Calculated properties

formula & symmetry & system & method & result & experimental value \\
\hline
Au$_{3}$Pd$_{3}$Sc(10$\bar{1}$1) & R$\bar{3}$, #148 & 11.8 Å thick & DFT (r2SCAN) & surface energy γ 1.3 J/m² & - \\
In$_{2}$Nb$_{5}$ & C2/m, #12 & - & DFT (PBEsol) & bulk modulus B$_{0}$ 157 GPa & - \\
Ag$_{3}$InSn$_{2}$(010) & Cmcm, #63 & 4.3 Å thick & DFT-LDA & E$_{vac}$ − E$_{F}$ 4.4 eV & - \\
BiGaSb$_{2}$Te$_{6}$ & Cm, #8 & - & HSE03 & computed bandgap 0.6 eV & - \\
Ag$_{2}$BeI$_{4}$(101) & I$\bar{4}$2m, #121 & 5.6 Å thick & HISS & computed E$_{g}$ (direct) 4.413 eV & - \\
Ti6Bi2P & P-62m & (10-10) surface, 6.3 Å film & HSEsol+SOC & E$_{vac}$ − E$_{F}$ 3.9 eV & - \\
Br$_{5}$ClCs$_{2}$W & I4mm, #107 & rubidium-on-cesium substitution, 1 in every 8 substituted & SCAN+rVV10 & density of states within about 0.4 eV of the Fermi energy 0.846 states/eV per atom & - \\
TiAu2Al & Fm-3m & (110) surface, 6.8 Å film & DFT (r2SCAN) & mean nearest-neighbor separation 2.731 angstrom; film thickness (nucleus to nucleus) 4.492 angstrom; closest atom–atom distance 2.712 angstrom & - \\
Au$_{4}$Ga$_{2}$In & R$\bar{3}$m, #166 & - & hybrid DFT (HSE06) & density of states within about 0.2 eV of the Fermi energy 0.334 states/eV per atom & - \\
AgC2S2O6F6 & P-1 & - & r²SCAN+rVV10 & mean atomic volume 13 A^3/atom & volume = 13.86 Å³/atom (293 K, diffraction) \\
C$_{2}$Ge$_{5}$Si$_{6}$Sn & P1, #1 & - & optB88-vdW & density of states within about 0.4 eV of the Fermi energy 0.098 states/eV per atom & - \\
MgNSc$_{2}$(11$\bar{2}$0) & P6$_{3}$/mmc, #194 & 4.8 Å thick & DFT (r2SCAN) & density of states within about 0.2 eV of the Fermi energy 1.109 states/eV per atom & - \\